When MgAgAuY [F-43m] is calculated with r2SCAN-L, the N(E) within ~0.2 eV of EF is 0.658 states/eV per atom and the mean carrier speed at the Fermi energy is 5.693 10⁵ m/s.
We ran PBEsol on LiCaAs [P63/mmc] and found that its electron effective mass m* is 0.45 m0.
When AlNbTiC [P6_3mc] is calculated with TPSS (remark: doubtful: it includes the strain energy of another functional's geometry), the total energy with respect to the P-6m2 structure is 1.68 meV/atom.
We ran sX-LDA on MgCaSrPSb [Cmc2_1] and found that its calculated smallest direct gap is 1.316 eV.
When InNaSe2 [P-3m1] is calculated with LDA, the mean atomic volume is 22.9 Å³/atom. Measurements on InNaSe2 (R-3m) find a volume of 23.79 Å³/atom (diffraction).
When Sn2CdSrO6 [R3] is calculated with LDA (remark: doubtful: it includes the strain energy of another functional's geometry), the heat of formation is -2.13 eV atom⁻¹.
When VLaO4 [I4_1/a] is calculated with HSE06, the heat of formation is -3.13 eV atom⁻¹.
We ran r2SCAN on Ca3MgO4 [Cmmm] and found that its lowest ω_opt(Γ) (< 0 if imaginary) is 129.3 cm⁻¹, its κl,avg (300 K) is 7.894 W/mK and its isotopically pure lattice thermal conductivity κ_pure at 300 K, averaged over x, y and z is 7.976 W/mK.
We ran GFN1-xTB (tight binding) on ordered Mo0.5W0.5Se1.75S0.25 [Cm] (remark: doubtful: it relaxed to a cell whose proportions differ from the given one's by over 8%; without LO-TO splitting) and found that its highest optical phonon frequency at Γ is 352 cm⁻¹.
When rock-salt TiC [Fm-3m] (+1% uniaxial strain along [111]) is calculated with HSE06, the lowest ω_opt(Γ) (< 0 if imaginary) is 517.0 cm⁻¹.
We ran HSE06 on In3Ni2 [P-3m1] (+2% biaxial strain in the (11-20) plane) and found that its lowest ω_opt(Γ) (< 0 if imaginary) is 103.2 cm⁻¹.
When V2MgO6 [C2/m] (-0.8% biaxial strain in the (010) plane) is calculated with PET-OMat-S (machine-learned potential) (remark: without LO-TO splitting), the highest optical phonon frequency at Γ is 964 cm⁻¹. Measurements on unstrained V2MgO6 (C2/m) find a highest zone-centre phonon of 925 cm⁻¹ (powder, Raman).
We ran HSE06 on AlB2P2As [Imm2] (at 5 GPa) and found that its calculated E_gap is 0.85 eV.
We ran PBEsol on Cu2LuLaO2Se2 [P4mm] (-1% biaxial strain in the (100) plane) and found that its strain energy is 1.769 meV/atom and its avg. in-plane stress (+ = tension) is -1.755 GPa.
We ran HLE16 on Pb3SnO4 [I4mm] and found that its calculated smallest direct gap is 2.688 eV.
When RuTaK2O6 [Fm-3m] is calculated with SCAN (remark: not the ground state; doubtful: it includes the strain energy of another functional's geometry), the heat of formation is -2.14 eV atom⁻¹.
When BaCo2Sb2 [I4/mmm] (on the lattice of BaRh2Sb2) is calculated with HISS (remark: doubtful: the cell isn't fully relaxed), the calculated E_gap is 0.00 eV.
We ran MACE-MPA-0 (machine-learned potential) on Au3Ba2 [R-3m] and found that its VRH shear modulus G is 13.10 GPa, its Hill-averaged Young's modulus is 34.53 GPa, its stiffness matrix element C11 is 56.91 GPa, its stiffness matrix element C12 is 35.68 GPa, its stiffness matrix element C13 is 19.31 GPa and its stiffness matrix element C33 is 37.01 GPa.
We ran PBEsol on AuPtScMg [F-43m] and found that its mean atomic volume is 17.2 Å³/atom.
We ran AFQMC on Li4SO3H4 [Pm] and found that its cohesive energy Ec is 3.724 eV atom⁻¹.
We ran MACE-MPA-0 (machine-learned potential) on Al4N2PAs [Pmm2] (remark: doubtful: it relaxed to a cell whose proportions differ from the given one's by over 8%) and found that its highest phonon frequency at q = 0 for the cell used in the calculation is 561.9 cm⁻¹.
When In3Al3N2As4 [P3m1] is calculated with revTPSS, the N(E) within ~0.4 eV of EF is 0.063 states/eV per atom.
We ran LDA on hexagonal-diamond Ge [P6_3/mmc] (+2% uniaxial strain along [1-100]) and found that its lowest ω_opt(Γ) (< 0 if imaginary) is 48.05 cm⁻¹.
When Ag2KPSe4 [I-42m] is calculated with SevenNet-l3i5 (machine-learned potential), the heat of formation is -0.40 eV atom⁻¹.
When Au2ScYGe2 [P3m1] is calculated with SevenNet-l3i5 (machine-learned potential) (remark: without LO-TO splitting), the highest optical phonon frequency at Γ is 182 cm⁻¹.
When Y6C3SeS2 [C2/m] is calculated with vdW-DF3-opt1, the heat of formation is -1.43 eV atom⁻¹.
We ran r2SCAN on K2ZnSnTe4 [I-42m] and found that its theoretical density is 4.746 g/cc, its average distance from each atom to its closest neighbor is 2.938 Å, its a is 8.692 Å, its c is 7.157 Å and its average distance between K and its 10 nearest neighbours is 3.669 Å.
When ordered Ba0.5Sr0.5PtGe3 [Amm2] is calculated with MACE-MPA-0 (machine-learned potential), the B0 is 73 GPa.
When RuO2 [P4_2/mnm] (+3.6% shear strain between [110] and [001]) is calculated with PBEsol, the electrical resistivity at 300 K is 39.6 micro-ohm cm. In experiments on unstrained RuO2 (rutile, P42/mnm), the resistivity is 35.2 μΩ cm (300 K).
When VHf2SSe5 [P3m1] (on the lattice of Hf2SnSSe5) is calculated with PBEsol, the magnetization M is 0.12 μ_B/atom.
When CuAgZnSnS4 [I-4] is calculated with LDA (remark: doubtful: it includes the strain energy of another functional's geometry), the heat of formation is -0.49 eV atom⁻¹.
We ran PBEsol on ordered W0.5Mo0.5Ru [Cmmm] and found that its electrical resistivity at 300 K is 13.8 micro-ohm cm.